Fe4Co3PtNi2 (space group P4mm, #99)
functional: MACE-MPA-0 (machine-learned potential)
energy of formation: -0.02 eV/atom

TiNbMoAl2 (space group P-1, #2)
functional: MS-B86bl
theoretical band gap: 0.00 eV

BaAs2P (001) (space group C2/m, #12), d_slab = 9.0 Å
functional: r2SCAN
ionization energy: 2.34 eV

Tl2TeCl2Br4 (110) (space group C2/m, #12), d_slab = 11.9 Å
functional: WC
theoretical band gap: 2.39 eV

ordered Hf0.5Ti1.5Cu (space group P4mm, #99)
functional: PBEsol
density of states within about 0.4 eV of the Fermi level: 0.749 states/eV per atom

CaAl2Se4, thin film exposing the (100) face, film thickness ~7 Å, plane indexed on the ordered lattice
functional: TASK
electron affinity: 1.97 eV

TiPd2Sn (100) (space group I4/mmm, #139), d_slab = 4.3 Å
functional: HSE06
theoretical band gap: 0.00 eV

AgGeTaO5 (space group C2/c, #15), Pt on the Ag site, site fraction 1/4
functional: AM05
remark: doubtful: it includes the strain energy of another functional's geometry
substitution energy: 2.97 eV

Rh3NiAl4 (space group P4/mmm), Ir substituting for Rh (14-fold site), 1 in 12
functional: rMS-RPBEl
remark: doubtful: it includes the strain energy of another functional's geometry
substitution energy: 0.33 eV

PdAg4Sn (space group C2/m), (110) surface, 7.6 Å film
functional: HSE06
work function: 4.31 eV

YPb3 (space group Pm-3m)
functional: optB88-vdW
volume: 29.6 Å³/atom
experiment: volume = 28.05 Å³/atom (diffraction)

Ba2MgS2I2 (space group I4/mmm, #139)
functional: Hartree-Fock
volume: 35.8 Å³/atom

Pd2Te3, (10-10) film, about 11 Å thick
functional: optPBE-vdW
work function: 4.89 eV

TaS5 (space group P21/m, #11)
functional: r2SCAN
remark: doubtful: it includes the strain energy of another functional's geometry
energy of formation: -0.56 eV/atom

SrPdNiZn (space group R3m, #160), neutral Zn antisite on the Pd site, 32-atom simulation cell, with respect to the elemental phases
functional: PET-OMat-S (machine-learned potential)
defect formation energy: 0.42 eV

HfTi2V2N5 (110) (space group I4/mmm, #139), d_slab = 8.5 Å
functional: HSE06
density of states within about 0.2 eV of the Fermi level: 0.363 states/eV per atom

VWCr2 (space group Fm-3m, #225), neutral vacant Cr site, 32-atom simulation cell, with respect to the elemental phases
functional: PET-OMat-S (machine-learned potential)
defect formation energy: 2.95 eV

MgAg2GaF7 (space group Imma), Br substituting for F (next to 1 Ga), 1 in 28
functional: r2SCAN-L
remark: doubtful: it includes the strain energy of another functional's geometry
substitution energy: 2.17 eV

RbMg4Sb3 (space group R-3m), neutral Rb interstitial, 32-atom cell, from the pure elements
functional: N12
defect formation energy: 1.43 eV

ordered Cd0.5Zn0.5O (010) (space group Cmc21, #36), d_slab = 19.0 Å
functional: HSE06
surface energy: 1.06 J/m2

MgMnBi2S4Br2 (space group C2/m, #12)
functional: PBEsol
remark: not the ground state
net moment: 0.50 μB/atom

Hf6Ta4Ga5Ge (space group C2, #5), intermediate defect pair
functional: r2SCAN+D3(BJ)-ATM+SOC
remark: doubtful: it includes the strain energy of another functional's geometry
interaction energy of the pair (negative for attraction): 0.044 eV

TaCo2B4 (001) (space group Immm, #71), d_slab = 12.4 Å
functional: r2SCAN
work function: 5.01 eV

Sc3Mn2IrSn3 (space group Amm2, #38)
functional: N12
net moment: 0.61 μB/atom